Computed values

We ran r²SCAN-L on ordered ZnS₀.₅Se₀.₅ in #122 (+1% isotropic strain within the (110) plane) and found that its energy relative to the unstrained cell is 1.814 meV/atom and its mean in-plane stress, positive in tension is 1.375 GPa.

Experiment gives unstrained Pt (Fm-3m) a volume of 15.09 Å³/atom (diffraction). We ran LDA on fcc Pt (uniaxial [001] strain of +1%) and found that its volume is 14.7 Å³/atom.

We ran SevenNet-0+D3(BJ) (machine-learned potential) on Sr₂TaNbF₁₄ in #6 and found that its volume is 13.5 Å³/atom.

We ran LDA on ordered Ta₀.₅Nb₀.₅Co₃ in #123 (remark: doubtful: the average over energy may be far from the value at the Fermi level itself, and can even change the other way) and found that its density of states within about 0.2 eV of the Fermi level is 0.965 states/eV per atom.